First-principles data

According to r²SCAN-L, A15 Nb3Al in Pm-3n has a formation energy of -0.21 eV atom⁻¹. In experiments on Nb3Al (Pm-3n), the formation enthalpy is -77 kJ/mol (powder, 298 K, Knudsen effusion vapour pressure).
At the r²SCAN+D4 level, B2 PdAl in Pm-3m shows a formation energy of -0.90 eV atom⁻¹. When PdAl (phase not stated) is measured, the formation enthalpy is -180 kJ/mol.
At the r²SCANh level, dithallium tritelluride (Tl2Te3) in #9 shows a formation energy of -0.21 eV atom⁻¹. Measurements on Tl2Te3 (C2/c) find a formation enthalpy of -90.2 kJ/mol (at 298 K, by electromotive force measurements).
According to DFT-PBE, sodium oxide (Na2O) in #225 has a formation energy of -1.20 eV atom⁻¹. Measurements on it find a formation enthalpy of -99.4 kcal/mol (anti-fluorite, 298 K).
At the revPBE level, anglesite (lead(II) sulfate) shows a formation energy of -1.28 eV atom⁻¹. When it is measured, the formation enthalpy is -919.94 kJ/mol (anglesite, 298 K).
At the revPBE level, ZnB12O14(OH)10 in #14 shows a formation energy of -1.82 eV atom⁻¹.
According to r²SCAN+D3, ZrSnS3 in #62 has a formation energy of -1.30 eV atom⁻¹.
According to RPBE, HgIn2Te4 in #121 has a formation energy of -0.29 eV atom⁻¹.
At the DFT (LDA) level, manganese phosphorus trisulfide (MnPS3) in #12 shows a formation energy of -0.36 eV atom⁻¹.
According to SCAN, lead germanate (Pb5Ge3O11) in #143 has a formation energy of -1.49 eV atom⁻¹.
According to MS2, cadmium germanium phosphide chalcopyrite has a formation energy of -0.10 eV atom⁻¹. In the lab, it shows a formation enthalpy of -97.2 kJ/mol.
At the AM05 level, ThRh3 in #221 shows a formation energy of -0.66 eV atom⁻¹. When ThRh3 (Pm-3m) is measured, the formation enthalpy is -241 kJ/mol (high-temperature direct synthesis calorimetry).